Calculated properties

| Formula | Space group | measured | Theory | net magnetic moment μ [μ_B/atom] |
|---|---|---|---|---|
| lacunar spinel GaV4Se8 | F-43m | GaV4Se8 (rhombohedral lacunar spinel, R3m): saturation moment per atom = 0.06462 μB (single crystal, in a saturating field, SQUID magnetometry) | revPBE | 0.38 |